{"formula": "PbTiO2S", "sg": "P4/mmm", "xc": "PET-OMat-S (machine-learned potential)", "atomic volume [Å³/atom]": 15.7}
{"formula": "RbSb2", "sg": "C2/m", "xc": "TPSS", "remark": "doubtful: it includes the strain energy of another functional's geometry", "enthalpy of formation [eV per atom]": -0.32}
{"formula": "rutile-type ZrO2", "sg": "P42/mnm", "xc": "RPBE", "GH [GPa]": 90.71, "polycrystalline Young's modulus (Hill) [GPa]": 233.6, "C11 [GPa]": 227.2, "C12 [GPa]": 151.2, "C13 [GPa]": 128.5, "observed": "ZrO2 (phase not stated): shear modulus 95 GPa (ceramic, 298 K, dense, CaO-stabilised), Young's modulus 190 GPa (298 K)"}
{"formula": "AlBNP", "sg": "P-6m2", "case": "under 4 GPa pressure", "xc": "PBE+D3(BJ)", "length of lattice vector a [Å]": 3.143, "cell length c [Å]": 6.239, "ρ_calc [g/cm^3]": 2.575, "average distance from each atom to its closest neighbor [Å]": 1.814, "shortest bond length from Al to its first coordination sphere [Å]": 1.814, "distance from aluminum to the furthest atom in its first coordination sphere [Å]": 1.814}
{"formula": "Cu2BiSb", "sg": "P-6m2", "case": "biaxially strained by -2% in the (0001) plane", "xc": "GGA-PBE", "electronic density of states near the Fermi level (within about 0.2 eV) [states/eV per atom]": 0.415, "average vF [10⁵ m/s]": 8.101, "elastic strain energy [meV atom⁻¹]": 7.613}
{"formula": "B2 AuZn", "xc": "GGA-PBEsol", "atomic volume [Å³/atom]": 15.3, "observed": "volume 15.48 Å³/atom (diffraction)"}
{"formula": "In2Al3P2As3", "sg": "Cm", "case": "+1.6% uniaxial strain along [001]", "xc": "GGA-PBE", "elastic strain energy [meV atom⁻¹]": 2.184, "applied uniaxial stress (σ > 0 for tension) [GPa]": 1.794}
{"formula": "cubic trisilicon tetranitride", "xc": "HSE06@PBE", "theoretical energy gap [eV]": 4.70, "observed": "band gap 4.8 eV (cubic spinel, powder, soft X-ray absorption and emission spectroscopy)"}
{"formula": "sulphur (S)", "sg": "P3121", "xc": "GGA-PBEsol", "incompressibility [GPa]": 12, "observed": "S (orthorhombic, Fddd): bulk modulus 7.7 GPa"}
{"formula": "MgRuP2", "sg": "R3m", "xc": "GGA-PBE", "atomic volume [Å³/atom]": 20.8}
{"formula": "ordered Sn0.5Ge2.5N4", "sg": "R-3m", "case": "-1% strain applied along the [1-100] axis", "xc": "GGA-PBE", "electron effective mass [m_e]": 0.16}
{"formula": "MgTaNbO6", "sg": "P-421m", "case": "-1.2% biaxial strain in the (001) plane", "xc": "PET-OMat-S (machine-learned potential)", "atomic volume [Å³/atom]": 11.6}
{"formula": "C14 Laves phase NbFe2", "sg": "P63/mmc", "case": "-1% biaxial strain in the (0001) plane", "xc": "GGA-PBE", "electronic density of states near the Fermi level (within about 0.4 eV) [states/eV per atom]": 1.370, "near-EF spin polarization [%]": -5.23, "highest spin moment of any atom [μ_B]": 1.306, "elastic strain energy [meV atom⁻¹]": 3.163, "⟨σ∥⟩ (tension positive) [GPa]": -3.139}
{"formula": "CsCl-type AlNi", "xc": "AM05", "atomic volume [Å³/atom]": 11.8, "observed": "volume 11.96 Å³/atom (diffraction)"}
{"formula": "spinel CuRh2Se4", "case": "biaxially strained by -1% in the (110) plane", "xc": "GGA-PBEsol", "ρ_calc [g/cm^3]": 7.319, "average distance from each atom to its closest neighbor [Å]": 2.395, "shortest bond length from Rh to its first coordination sphere [Å]": 2.458, "distance from rhodium to the furthest atom in its first coordination sphere [Å]": 2.464, "out-of-plane strain normal to (110) [%]": 1.333}
{"formula": "ordered GaSe0.75S0.25", "case": "nanosheet, strained +0.5% along both in-plane axes", "xc": "HSEsol", "theoretical smallest direct gap [eV]": 3.031}
{"formula": "ordered Sn0.5Ge0.5O2", "sg": "P321", "case": "under 0.5 GPa pressure", "xc": "GGA-PBEsol", "atomic volume [Å³/atom]": 20.1}
{"formula": "BiLaO3", "sg": "R3c", "xc": "GGA-PBEsol", "ρ_calc [g/cm^3]": 7.902, "average distance from each atom to its closest neighbor [Å]": 2.287, "length of lattice vector a [Å]": 6.235, "cell length c [Å]": 14.83, "average distance from the La site to its 6 nearest neighbors [Å]": 2.427}
{"formula": "Cu2ZnSnSe4", "sg": "I-42m", "case": "+0.8% biaxial strain in the (001) plane", "xc": "HSE", "theoretical energy gap [eV]": 0.56, "observed": "unstrained Cu2ZnSnSe4 (kesterite, I-4): band gap 1.0 eV (approximate value)"}
{"formula": "Rh6B2Sn5", "sg": "P-62m", "case": "+1.6% uniaxial strain along [11-20]", "xc": "GGA-PBEsol", "theoretical energy gap [eV]": 0.00}
{"formula": "Pt6Ge2Si", "sg": "P-6", "case": "biaxially strained by -2.4% in the (11-20) plane", "xc": "r²SCAN", "cell length c [Å]": 3.497, "ρ_calc [g/cm^3]": 16.34, "average distance from each atom to its closest neighbor [Å]": 2.444, "shortest bond length from Pt to its first coordination sphere [Å]": 2.371, "distance from platinum to the furthest atom in its first coordination sphere [Å]": 3.006, "out-of-plane strain normal to (11-20) [%]": 4.774}
{"formula": "ordered NbAs0.25P0.75", "sg": "Cm", "xc": "PET-OMAD-S (machine-learned potential)", "enthalpy of formation [eV per atom]": -1.00}
{"formula": "In2Al2P3Sb", "sg": "Amm2", "xc": "r²SCAN", "remark": "doubtful: it includes the strain energy of another functional's geometry", "enthalpy of formation [eV per atom]": -0.41}
{"formula": "Al2Cu", "sg": "P4/mmm", "xc": "EAM (force field)", "atomic volume [Å³/atom]": 15.2, "observed": "Al2Cu (I4/mcm): volume 14.96 Å³/atom (diffraction)"}
{"formula": "γ-TiH", "sg": "P42/mmc", "case": "+1.2% biaxial strain in the (001) plane", "xc": "r²SCAN", "length of lattice vector a [Å]": 2.985, "cell length c [Å]": 4.513, "ρ_calc [g/cm^3]": 4.036, "average distance from each atom to its closest neighbor [Å]": 1.871, "shortest bond length from Ti to its first coordination sphere [Å]": 1.871, "distance from titanium to the furthest atom in its first coordination sphere [Å]": 1.871}
{"formula": "PAsO4", "sg": "Pnma", "case": "(100) biaxial strain, ε∥ = -3%, ε⊥ = 0", "xc": "DFT-LDA", "theoretical smallest direct gap [eV]": 4.825}
{"formula": "Mn2Co2N", "sg": "Cmmm", "xc": "PET-OMat-S (machine-learned potential)", "incompressibility [GPa]": 165}
{"formula": "CsY2CAs", "sg": "P4mm", "xc": "GGA-PBE", "directionally averaged hole effective mass (harmonic mean) [m_e]": 0.695}
{"formula": "Cu2AlGaO4", "sg": "P-3m1", "xc": "GGA-PBE", "lowest zone-center optical phonon frequency (negative if imaginary) [cm⁻¹]": 60.99, "average high-frequency dielectric constant": 5.643, "n_avg (long-wavelength limit, mean over directions)": 2.375}
{"formula": "rocksalt barium monoselenide", "sg": "Fm-3m", "case": "under 1.5 GPa pressure", "xc": "r²SCAN", "atomic volume [Å³/atom]": 35.6, "observed": "BaSe (Fm-3m) at ambient pressure: volume 35.94 Å³/atom (diffraction)"}
{"formula": "MgCdGeSiO6", "sg": "R3", "case": "biaxially strained by +1.5% in the (0001) plane", "xc": "r²SCAN", "out-of-plane strain normal to (0001) [%]": -0.957}
{"formula": "aluminium phosphide (AlP)", "sg": "F-43m", "case": "in the unit cell of AlAs", "xc": "GGA-PBEsol", "average high-frequency dielectric constant": 8.648, "n_avg (long-wavelength limit, mean over directions)": 2.941, "extraordinary minus ordinary refractive index": 0.000, "observed": "unstrained AlP (F-43m): refractive index 3.03 (near the band-gap wavelength); unstrained AlP (cubic, F-43m): electronic permittivity 7.4"}